Compound; Symmetry; Case; Functional; Remark; Intrinsic resistivity at 300 K [μΩ cm]; measured
trigonal Ti6CO2; P-31m; -; r2SCAN; doubtful; 125.5; -
cubic Cu6SnSb; Fm-3m; -; r2SCAN; -; 7.5; -
tetragonal CaScP; P4/nmm; -; PBEsol; -; 90.2; -
rhombohedral ZnAl; R-3m; -; PBEsol; -; 4.5; -
cubic TiTaMo2; F-43m; -; PBEsol; -; 11.4; -
tetragonal KNi2Se2; I4/mmm; at 4 GPa; PBEsol; -; 81.2; KNi2Se2 (I4/mmm) at ambient pressure: resistivity 350 μΩ cm (polycrystal, 295 K)
Hf3TaN4; Pmm2; +2.25% uniaxial strain along [100], other dimensions held; PBEsol; -; 19.7; -
HfNbGaC; P-3m1; -; PBEsol; -; 35.0; -